Computed values

Experiment gives Pd (Fm-3m) a shear modulus of 43.5 GPa (fcc), a Young's modulus of 121 GPa, a C11 of 222.13 GPa (single crystal, 293 K, ultrasonic) and a C12 of 176.1 GPa (0 K, low-temperature limit). At the DFT-PBE level, Pd in Fm-3m shows an electronic density of states near the Fermi level (within about 0.2 eV) of 2.240 states/eV per atom, an average Fermi velocity of 2.764 10⁵ m/s, a Hill-averaged shear modulus GH of 44.38 GPa, a Young's modulus E in the Hill approximation of 122.4 GPa, a C11 of 201.8 GPa and a C12 of 151.9 GPa.

At the HSE03 level, Bi2Sb2Se3Te3 in Cm (at a pressure of 4.5 GPa) shows a calculated Eg (direct) of 0.256 eV.

According to revPBE, trirutile Ta2MgO6 has a directionally averaged hole effective mass (harmonic mean) of 1.937 m₀.

According to revPBE, In2CuLi in F-43m has a formation energy per atom of 0.02 eV per atom.

At the PET-OMat-S (machine-learned potential) level, MoMn3Zn4 in P4/mmm shows a min. optical phonon freq. at Γ (imag. as negative) of -48.16 cm^-1.

According to PBE0, ordered In0.25Ga0.75Te in P3m1 has a calculated energy band gap of 1.46 eV.

At the DFT (LDA) level, Al2CoRu in P21 shows an electronic density of states near the Fermi level (within about 0.2 eV) of 0.785 states/eV per atom.

At the DFT-PBE level, BiIn2HgMg2 in Pm (remark: doubtful: it includes the strain energy of another functional's geometry) shows a formation energy per atom of -0.06 eV per atom.

At the DFT-PBE level, Sc2InLaO6 in R32 shows a directionally averaged hole effective mass (harmonic mean) of 0.815 m₀.

In the lab, unstrained ZnO (P63mc) shows a band gap of 3.2 eV (bulk). At the HSE06@PBE level, wurtzite ZnO in P63mc (-1.5% equibiaxial strain in (11-20)) shows a calculated Eg (direct) of 2.463 eV.

According to PET-OMat-S (machine-learned potential), A15 V3Ge ([001] axis strained by +1.5%, remaining dimensions unchanged) has a strain energy Es of 1.857 meV atom⁻¹ and a stress along the uniaxial loading direction (positive for tension) of 2.999 GPa.

According to DFT (r2SCAN), ordered Ta0.2Nb0.8N in Amm2 has a V/N of 10.9 Å³/atom.

According to SevenNet-l3i5 (machine-learned potential), ScLaS3 in P3m1 (remark: doubtful: it relaxed to a cell whose proportions differ from the given one's by over 8%; without LO-TO splitting) has a highest Γ-point phonon frequency of 300 cm^-1.

According to HSE06@PBE, ordered Ga0.5Al0.5N in P3m1 has a calculated energy band gap of 3.97 eV.

At the hybrid DFT (HSE06) level, Lu2YSc3O9 in P3m1 (-1.5% biaxial strain in the (0001) plane) shows a calculated Eg (direct) of 5.676 eV.

At the DFT-PBE level, GaCu3Ni3Ta in Pmmm shows an electronic density of states near the Fermi level (within about 0.2 eV) of 0.988 states/eV per atom.

At the DFT-PBE level, PdPt12Mn4Nd6 in I4/mmm shows a V/N of 20.0 Å³/atom.

As measured, unstrained Li3N (P6/mmm) has a volume of 11.36 Å³/atom (diffraction). At the DFT (LDA) level, beta-Li3N (+1.5% equibiaxial strain in (10-10)) shows a V/N of 8.2 Å³/atom.

According to MACE-MPA-0 (machine-learned potential), SnGeTi2O8 in P3 has a V/N of 23.0 Å³/atom.

In the lab, unstrained Fe2MnSi (Fm-3m) shows a saturation moment per atom of 0.65 μB (magnetization). According to DFT-PBE, Heusler Fe2MnSi (-1% [111] uniaxial strain) has a net magnetic moment μ of 0.75 μB per atom.

At the DFT-PBEsol level, BaSrHf2O6 in P4/mmm (+1.6% biaxial strain in the (110) plane, other dimensions held) shows an electron band mass of 0.46 m₀.

At the PBE+D3(BJ) level, Ga4TeSeS2 in P3m1 shows a formation energy per atom of -0.54 eV per atom.

In experiments on Pt (Fm-3m), the volume is 15.09 Å³/atom (diffraction). At the MEAM (force field) level, hexagonal close-packed Pt shows a V/N of 15.0 Å³/atom.

At the GFN1-xTB (tight binding) level, Ga3AlO6 in Cm (-0.5% biaxial strain in the (100) plane) shows a V/N of 11.0 Å³/atom.

At the DFT (r2SCAN) level, VTi2HfSi4 in Pmm2 (at a pressure of 4 GPa) shows a V/N of 14.7 Å³/atom.

At the WC level, Hg2CaSb2 in I4/mmm shows an electronic density of states near the Fermi level (within about 0.2 eV) of 0.475 states/eV per atom.

At the DFT-PBEsol level, Al4NPSb2 in R3m (at a pressure of 1 GPa) shows an electronic density of states near the Fermi level (within about 0.2 eV) of 0.204 states/eV per atom.

At the WC level, Nb3Ba2KO9 in P-3m1 shows a formation energy per atom of -2.98 eV per atom.

At the DFT (r2SCAN) level, Mo3WHf2N6 in P3m1 (at a pressure of 6 GPa) shows a V/N of 10.4 Å³/atom.

According to DFT-PBE, Co3RuSi4 in R3 (+0.75% equibiaxial strain in (0001)) has a lattice parameter along the a axis of 6.430 Å, a c-axis lattice parameter of 7.825 Å, a theoretical density of 6.938 g/cm3, an average nearest-neighbor distance ⟨dNN⟩ of 2.325 Å, a shortest Ru–neighbor distance in the first coordination shell of 2.372 Å and a longest Ru–X distance (X = first-shell neighbor) of 2.824 Å.

At the DFT-PBEsol level, Ag6CS in P-6m2 (in the unit cell of Na6CS) shows an electronic density of states near the Fermi level (within about 0.2 eV) of 0.323 states/eV per atom.

At the DFT-PBE level, Sc3C2Cl in P-3m1 shows an electron band mass of 0.33 m₀.